K2CuInP2 (space group Ibam, orthorhombic) by r2SCAN → mean atomic volume 23.7 A^3/atom
KNaSb2S4 (space group P21, monoclinic) by r2SCAN+rVV10 → magnetization M 0.00 μ_B/atom
PbLuCuS3 (space group Cmcm) by r2SCAN+rVV10 → mean atomic volume 20.6 A^3/atom
Ni3Pb2S2 (space group R-3m, rhombohedral) by phonons alone in PBEsol, at 300 K → electron λ_mfp(300 K) 7.4 nm
Ni3TeO6 (space group R3) by r2SCAN → E_f -1.18 eV atom⁻¹; vs experiment: formation enthalpy -1265 kJ/mol (powder, 298 K, transpiration vapour pressure)
CuNbO2 (space group P-6m2, hexagonal) by r2SCAN+rVV10 → E_f -1.93 eV atom⁻¹
B3AsP2 (space group R3m) by r2SCAN → DOS effective mass of electrons mde 2.561 m₀, lightest principal electron mass 0.26 m₀, maximum directional electron effective mass 1.06 m₀, energy separation to the next conduction band at the CBM 0.84 eV, DOS effective mass md* for holes 0.68 m₀, hole effective mass in the lightest direction 0.32 m₀
MoAsTeSe (space group P-3m1, trigonal) by r2SCAN+D4, averaged at 300 K → mean hole effective mass mh* 1.24 m₀
BaMo2N4 (space group P-62c, hexagonal) by r2SCAN → ρ 5.10 g/cm3, cohesive energy Ec 5.34 eV atom⁻¹, electronic DOS g(EF) 0.415 per eV per atom
MgGa2 (space group I41/amd, tetragonal) by r2SCAN → ρ 5.01 g/cm3, decomposition energy (negative if stable) 84 meV atom⁻¹, cohesive energy Ec 2.53 eV atom⁻¹, electronic DOS g(EF) 0.36 per eV per atom
LiBePO4 (lithium beryllium phosphate) (space group Pna21, orthorhombic) by r2SCAN+rVV10 → E_f -2.73 eV atom⁻¹
Hg3SnF6 (space group R-3, rhombohedral) by HSE06 → theoretical Eg^dir 3.31 eV